DFT results

Calculations on Sr₂GeO₄ (Ama2, no. 40) with MACE-MPA-0 (machine-learned potential) yield a V/N of 16.1 Å3/atom.
Calculations on Hf₂ZrMoO₈ (P-42m, no. 111) with DFT (r2SCAN) yield a V/N of 10.8 Å3/atom.
With PET-OMat-S (machine-learned potential), we obtain for MnNi₅Al (P4/mmm, no. 123) (remark: not the ground state) a V/N of 12.2 Å3/atom.
Calculations on C₆H₄BCl₃N₂Te (C2/m, no. 12) with r2SCAN+D3(BJ)+SOC yield a V/N of 14.7 Å3/atom.
Calculations on GaTaO₄ (Immm, no. 71) with SevenNet-0 (machine-learned potential) yield a V/N of 11.3 Å3/atom.
With Hartree-Fock, we obtain for Ga₄SnSb₂Te (Fmm2, no. 42) (+0.8% biaxial strain in the (001) plane) a V/N of 31.3 Å3/atom.
With DFT (r2SCAN), we obtain for Y₂Pt₃PdGa₂ (P3m1, no. 156) a V/N of 18.7 Å3/atom.
Calculations on SrCrF₆ (R-3m, no. 166) with MACE-MPA-0 (machine-learned potential) yield a V/N of 13.7 Å3/atom. Measurements on SrCrF6 (R-3m) find a volume of 12.52 Å³/atom (diffraction).